compound; space group; case; theory; remark; result; observed
IrCu5Al6; Pmmm; -; DFT-PBE; -; calculated VBM–CBM gap 0.00 eV; -
ordered Mg0.5Zn0.5O; P-4m2; -2.4% biaxial strain in the (110) plane, other dimensions held; HSE06@PBE; -; calculated VBM–CBM gap 3.76 eV; Mg0.5Zn0.5O (alloy): band gap = 4.5 eV (film, metastable solid solution)
Al5InN6; P31m; +3% biaxial strain in the (0001) plane; r2SCAN+D3(BJ)-ATM; -; "strain-induced change in total energy 25.73 meV atom⁻¹; ⟨σ_∥⟩ (tension positive) 11.80 GPa"; -
Hf4BNS2; P-3m1; -; DFT-PBE; doubtful: it includes the strain energy of another functional's geometry; ΔH_f -1.35 eV/atom; -
silver chromium disulfide (AgCrS2); R3m; -4.5% biaxial strain in the (0001) plane; revTPSS; -; highest spin magnetic moment among all atomic sites 2.810 Bohr magnetons; unstrained AgCrS2 (R3m): ordered moment = 2.66 μB (for Cr, 1.5 K, neutron powder diffraction)
VMnCoGa; P-43m; -; DFT-PBE; -; ΔH_f -0.30 eV/atom; -
MoSSe; P63mc; -; rev-vdW-DF2; -; mean atomic volume 19.5 Å³ per atom; -
GaBP2; P-4m2; -; DFT-PBE; -; ΔH_f -0.19 eV/atom; -
WCrSb2; P-6m2; -; MACE-MPA-0 (machine-learned potential); "not the ground state; doubtful: it relaxed to a cell whose proportions differ from the given one's by over 8%"; lowest zone-center optical phonon frequency (negative if imaginary) 133.3 cm^-1; -
Al3Fe; Pm-3m; -3.6% biaxial strain in the (110) plane; PET-OMAD-S (machine-learned potential); -; mean atomic volume 12.8 Å³ per atom; -
In2GaAlO6; P-6m2; +2.4% uniaxial strain along [0001]; DFT-PBEsol; doubtful; direction-averaged hole mass m_h (harmonic mean) 2.005 m_0; -
zirconium trichloride (ZrCl3); P63/mcm; -; PBE+D3(BJ); -; "unit-cell edge length a 6.332 Å; cell parameter along the c axis 6.007 Å; volumetric mass density 3.146 g/cm³; nearest-neighbor distance averaged over all atoms 2.544 Å; shortest center-to-vertex distance in the Zr coordination polyhedron 2.544 Å; longest Zr bond length in the first coordination shell 2.544 Å"; "a = 6.383, c = 6.139 Å; ZrCl3 (phase not stated): density = 3 g/cm³ (291 K)"
Ni7Si4; P-6m2; -0.5% biaxial strain in the (0001) plane; DFT-PBEsol; -; "density of states within about 0.4 eV of the Fermi energy 0.472 states/eV per atom; strain-induced change in total energy 0.946 meV atom⁻¹; ⟨σ_∥⟩ (tension positive) -2.481 GPa"; -
scandium aluminate (ScAlO3); R3m; +1% uniaxial strain along [11-20]; PET-MAD-S 1.6 (machine-learned potential); -; "strain-induced change in total energy 0.683 meV atom⁻¹; σ (uniaxial, tension positive) 2.119 GPa"; -
Cu5NiSn2; Pm; -; PET-OMat-S (machine-learned potential); -; "polycrystalline shear modulus in the Voigt-Reuss-Hill approximation 45.79 GPa; isotropic Young's modulus in the Voigt–Reuss–Hill (VRH) scheme 121.4 GPa; ν (Hill average) 0.326; polycrystalline longitudinal sound velocity 4.428 km/s; shear sound speed (polycrystalline) 2.252 km/s; Debye temperature from elastic constants 310.9 K"; -
GaB2N3; Cmcm; on the lattice of AlB2N3; TPSS; -; electron effective mass m* 0.49 m_0; -
Ga2AlP2N; P3m1; -1% biaxial strain in the (11-20) plane; MACE-MPA-0+D3(BJ) (machine-learned potential); -; mean atomic volume 16.8 Å³ per atom; -
Ni2InSb; Fm-3m; at 2 GPa; DFT-PBEsol; -; "unit-cell edge length a 6.270 Å; volumetric mass density 9.538 g/cm³; nearest-neighbor distance averaged over all atoms 2.715 Å; shortest center-to-vertex distance in the In coordination polyhedron 2.715 Å; longest In bond length in the first coordination shell 2.715 Å; volumetric strain -1.540 %"; -
VNbTi2Si4; Pmmm; at 2.5 GPa; DFT-r2SCAN; -; "unit-cell edge length a 3.499 Å; lattice constant b 4.324 Å; cell parameter along the c axis 7.491 Å; volumetric mass density 5.156 g/cm³; nearest-neighbor distance averaged over all atoms 2.553 Å"; -
pyrite-type SiO2; Pa-3; at 8 GPa; DFT-r2SCAN; -; calculated lowest direct bandgap 5.278 eV; SiO2 (P42/mnm) at ambient pressure: optical gap = 8.75 eV (single crystal, 290 K, optical absorption threshold)
ordered Hg0.75Cd0.25; P63/mmc; -; DFT-PBE; -; "nearest-neighbor distance averaged over all atoms 3.125 Å; cell parameter along the c axis 4.721 Å"; -
Sr2HfTiO6; Pmm2; -; TPSS; doubtful: it includes the strain energy of another functional's geometry; ΔH_f -3.30 eV/atom; -
ordered Ge0.625Si0.375; P3m1; -; DFT-PBEsol; -; mean atomic volume 21.8 Å³ per atom; -
CoAg3Cu2Sn6; P-3m1; +3% uniaxial strain along [11-20]; DFT-PBEsol; -; "unit-cell edge length a 4.127 Å; cell parameter along the c axis 15.93 Å; volumetric mass density 8.437 g/cm³; nearest-neighbor distance averaged over all atoms 2.633 Å; shortest center-to-vertex distance in the Cu coordination polyhedron 2.429 Å; longest Cu bond length in the first coordination shell 2.763 Å"; -